Simulation summary

We ran HSE06@PBE on NaBaHfBiO$_{6}$ (F$\bar{4}$3m, no. 216) (-2.25% uniaxial strain along [110]) and found that its calculated band gap is 3.28 eV. We ran HSE06 on W3MoO12 (Pmm2) (+0.8% biaxial strain in the (001) plane) and found that its calculated band gap is 1.43 eV. When orthorhombic MgSnN$_{2}$ is calculated with PBEsol, the calculated band gap is 1.12 eV. When MgSnN2 (alloy, Fm-3m) is measured, the band gap is 2.3 eV. When ordered GaP$_{0.5}$As$_{0.5}$ (Cm, no. 8) (+1.5% biaxial strain in the (001) plane) is calculated with HSE06@PBE, the calculated band gap is 1.35 eV. When unstrained GaP0.5As0.5 (alloy, F-43m) is measured, the band gap is 2.0 eV (300 K).